Calculated properties

Calculations on Hf2ZnO in Cmcm with HSE06 yield a calculated VBM–CBM gap of 0.00 eV. With HSE06+D3, we obtain for SiNH6F in R3m (at 2 GPa) a calculated VBM–CBM gap of 6.57 eV. Calculations on Hf3Zr3GaBi2 in P-62m ((11-20) in-plane biaxial strain of +4.5%) with WC yield a calculated VBM–CBM gap of 0.00 eV. With PBEsol+DMFT, we obtain for Fe2AlS2 in I4/mmm a calculated VBM–CBM gap of 0.00 eV. Calculations on Mg3TaO4 in Cmmm with r2SCAN (remark: doubtful: a missing or small moment may come from starting with too little spin, or none) yield a calculated VBM–CBM gap of 0.00 eV. Calculations on Nb4VCo5 in P4/mmm with PBEsol yield a calculated VBM–CBM gap of 0.00 eV. With M05, we obtain for Ag2HgGeO4 in Ama2 a calculated VBM–CBM gap of 1.34 eV. Calculations on Zr3Bi2Sb in Cmcm with HSEsol yield a calculated VBM–CBM gap of 0.00 eV. As measured, unstrained KSrCO3F (P-6m2) has an optical gap of 6.36 eV (single crystal, UV transmission cut-off wavelength). With GW (G0W0 from PBE), we obtain for KSrCO3F in P-6m2 ((0001) in-plane biaxial strain of -3%) a calculated VBM–CBM gap of 6.84 eV. Calculations on W3Mo5 in Imm2 with HSE06 yield a calculated VBM–CBM gap of 0.00 eV. With HSE06+D3, we obtain for Cd2Al2Se3Te2 in P-3m1 (+3% (0001) biaxial strain, out-of-plane dimension fixed) a calculated VBM–CBM gap of 1.79 eV. As measured, Cu2ZnGeS4 (orthorhombic, Pmn21) has a band gap of 2.04 eV. With mTASK, we obtain for copper zinc germanium sulfide (Cu2ZnGeS4) in Fmm2 a calculated VBM–CBM gap of 1.41 eV. With r2SCAN+D3(BJ), we obtain for C18H10Se4 in P-1 (on the lattice of C18H10Te4) a calculated VBM–CBM gap of 0.54 eV. With PBEsol+D3, we obtain for C8H12P4 in P-1 a calculated VBM–CBM gap of 2.34 eV. Calculations on InCrFBrCl in Pmm2 (in the ferromagnetic phase) with SOGGA yield a calculated VBM–CBM gap of 0.00 eV. With r2SCAN, we obtain for Ca3MgTe4O16 in C2 a calculated VBM–CBM gap of 2.45 eV.